When F6 In1 Rb2 Y1 in C2/c, monoclinic is calculated with DFT (r2SCAN), the density is 3.91 g/cm³ and the cohesive energy is 4.62 eV/atom.

We ran DFT (r2SCAN) on F4 Mn1 Rb1 in C2/c, monoclinic and found that its density is 3.93 g/cm³, its energy above competing phases is 11 meV/atom and its cohesive energy is 4.24 eV/atom.

We ran hybrid DFT (HSE06) on O3-sodium cobalt oxide in R-3m, rhombohedral and found that its computed band gap is 4.11 eV.

When NaFeSiF7 in C2/m is calculated with DFT (r2SCAN) (remark: the magnetic order is undecided), the largest atomic moment is 3.41 μB, the magnetisation is 0.00 T and the lead of parallel spins over the best other order is -0.4 meV per magnetic atom.

We ran r²SCAN+rVV10 on CoTiO2(OH)3 in P1 and found that its density is 3.73 g/cm³ and its energy above competing phases is 56 meV/atom.

We ran hybrid DFT (HSE06) on TlTaS3 in P63mc and found that its net moment is 0.00 μB/atom.

As measured, CrSi (P213) has a volume of 12.33 Å³/atom (diffraction). We ran DFT (PBE) on CrSi (chromium monosilicide) in Pm-3m, cubic (nonmagnetic calculation) and found that its volume is 11.8 Å³/atom.

We ran PBEsol+DMFT at 600 K, paramagnetic on CaMnVTe3 in P-6m2 (double counting: following, kelvin: 600) and found that its gap of the paramagnet by DMFT is 0.7 eV, its paramagnet's largest lasting local moment along one axis by DMFT is 4.8 μB and its largest instantaneous local moment along one axis by DMFT is 4.80 μB.

We ran DFT (PBE) on spinel CdV<sub>2</sub>O<sub>4</sub> and found that its net moment is 0.00 μB/atom.

We ran DFT (r2SCAN) on Ba2 P4 Si1 in I-42d, tetragonal and found that its shear modulus is 31 GPa and its Young's modulus is 77 GPa.

Experimentally, Ta4AlC3 (P63/mmc) has a volume of 12.64 Å³/atom (293 K, diffraction). When Ta<sub>4</sub>AlC<sub>3</sub> MAX phase is calculated with DFT (r2SCAN), the volume is 12.8 Å³/atom.

As measured, InSe (hexagonal) has a band gap of 1.32 eV (30 K). We ran r²SCAN+rVV10 on InSe in I-42d and found that its computed band gap is 1.34 eV.

When MgNiRh2B in P2/m is calculated with DFT (r2SCAN) (remark: the magnetic order is undecided), the largest atomic moment is 1.07 μB, the magnetisation is 0.00 T, the size of the spin polarisation at Fermi level is 0.0 % and the lead of parallel spins over the best other order is -2 meV per magnetic atom.

When LaNi2GaSi in I4mm is calculated with DFT (r2SCAN), the density is 6.91 g/cm³, the cohesive energy is 4.82 eV/atom and the states at Fermi level is 0.82 per eV per atom.

We ran DFT (r2SCAN) on Al1 Cu1 Se4 Zn2 in I-42m, tetragonal and found that its electronic permittivity by r2SCAN is 6.70.

Experiment gives SrCl2 (Fm-3m) a formation enthalpy of -828.9 kJ/mol (cubic, 298 K). We ran r²SCAN0 on cubic strontium chloride and found that its energy of formation is -2.90 eV/atom.